CeRuAsO (P4/nmm): calculated and measured properties

### Lattice constant a
| source | value | notes |
|---|---|---|
| GGA-PBEsol | 4.056 Å | calculated |
| expt. | 4.096 Å | - |

### Lattice constant c
| source | value | notes |
|---|---|---|
| GGA-PBEsol | 7.912 Å | calculated |
| expt. | 8.38 Å | - |